Calculated properties

Task: estimate the r²SCAN+D3(BJ) result for Zr3Te5Se in R3, No. 146 (remark: without LO-TO splitting).
Answer: highest-frequency Γ mode without LO–TO splitting 225 cm-1

Q: What does DFT (r2SCAN) give for W5Pt in Cmmm, No. 65?
A: The lowest optical-branch frequency at the BZ center (negative for an imaginary mode) is 38.09 cm-1.

Task: estimate the HSE03 result for TaMo5 in P2/m.
Answer: calculated band gap Eg 0.00 eV

Q: What does DFT (r2SCAN) give for KSbS2 in C2/c, No. 15?
A: The ΔEf is -0.89 eV atom⁻¹.

Q: What does revTPSS give for L10 AuCu in P4/mmm (-1.6% uniaxial strain along [001]) (remark: doubtful: the k-mesh, or the interpolation on it, may be too coarse)?
A: The strain energy is 1.625 meV/atom and the longitudinal stress in uniaxial tension (+) or compression (−) is -1.168 GPa.

Q: What does hybrid DFT (HSE06) give for MnCo7 in Fm-3m, No. 225 (remark: without LO-TO splitting)?
A: The highest-frequency Γ mode without LO–TO splitting is 301 cm-1.

Task: estimate the optB88-vdW result for CrSi2 in I4/mmm (remark: without LO-TO splitting).
Answer: highest-frequency Γ mode without LO–TO splitting 464 cm-1
As measured, CrSi2 (P6422) has a highest zone-centre phonon of 456 cm⁻¹ (single crystal, 295 K, circularly polarised Raman).

Task: estimate the DFT-PBEsol result for Sc4Se3O4 in Amm2, No. 38 (remark: doubtful: the gap is so narrow that the bands may be inverted).
Answer: effective mass of electrons 0.10 mₑ